DFT results

1. copper(II) hexafluorozirconate(001) (space group No. 12), film 12.4 angstroms in thickness: HSE06 EA 5.84 eV
2. hafnium germanate (space group No. 15), Ge-site B, 1 out of 4: TPSS total spin moment per cell 1 μ_B, maximum spin magnetic moment on a single atom 0.164 μ_B
3. ordered Hf0.5Ti0.5GeO4 (space group No. 3): r²SCAN unit cell dimension a 4.555 Å, b-axis lattice constant 5.451 Å, unit cell dimension c 4.906 Å
4. orthorhombic calcium metagermanate perovskite: PBEsol mean atomic volume 10.4 A^3/atom [experimental value: volume = 10.32 Å³/atom (diffraction)]
5. InHg2AgS4 (space group No. 121): r²SCAN unit cell dimension a 5.912 Å, unit cell dimension c 11.59 Å
6. BaO (space group P63/mmc), (10-10) surface, 7.8 Å film: r²SCAN+D3(BJ)-ATM EA 0.82 eV [experimental value: BaO (Fm-3m): electron affinity = 0.57 eV (powder, quoted from Tsou and Hensley)]
7. Co2IrW, (010) thin film, film thickness ca. 9 Å, Miller–Bravais indices {10-10} in the hexagonal parent, Rh substitution at the outermost Ir positions: HSE06 (remark: doubtful) net magnetization 0.79 μB per atom
8. AlRu3Nb2 (space group No. 123): PBEsol enthalpy of formation -0.43 eV per atom